At the r2SCAN+rVV10 level, CsRbNi18In16Sb4 [No. 160] shows a density of 7.52 g/cm3, a decomposition energy ΔEd (compound minus competing phases) of 47 meV/atom, a cohesive energy of 3.82 eV atom⁻¹ and a Fermi-level density of states of 0.48 per eV per atom. According to r2SCAN meta-GGA, Ti19Ge4N16 [No. 166] has a weighted surface energy of the Wulff shape of 1.62 J m-2, a surface area fraction of the dominant form on the equilibrium crystal shape of 43 %, a flatness of the equilibrium crystal habit of 1.92, a degree of elongation of the equilibrium particle shape of 1, a sphericity of the Wulff shape of 0.85 and a formation energy of a 5-nanometer particle of -1.527 eV atom⁻¹. At the r2SCAN meta-GGA level, alpha-PtO2 [P-3m1] shows a formation energy of -0.6 eV atom⁻¹. In the lab, PtO2 (phase not stated) shows a formation enthalpy of -134 kJ/mol (298 K). According to r2SCAN meta-GGA, yttrium zirconium nitride (Y5ZrN6) [No. 194] has a formation energy of -1.9 eV atom⁻¹. According to r2SCAN meta-GGA, Bi2Hf4N3 [R-3m] has a formation energy of -1.3 eV atom⁻¹. At the r2SCAN+rVV10 level, Zn3BeO4 [P-43m] shows a formation energy of -1.9 eV atom⁻¹. According to r2SCAN meta-GGA, zinc iron nitride (ZnFe3N4) [No. 215] has a formation energy of -0.1 eV atom⁻¹. At the r2SCAN+rVV10 level, tungsten boride (WB4) [No. 166] shows a bulk modulus K of 307 GPa. As measured, WB4 (hexagonal hP10, P63/mmc) has a bulk modulus of 262.5 GPa (single crystal, 295 K, single-crystal X-ray diffraction under pressure to 54 GPa).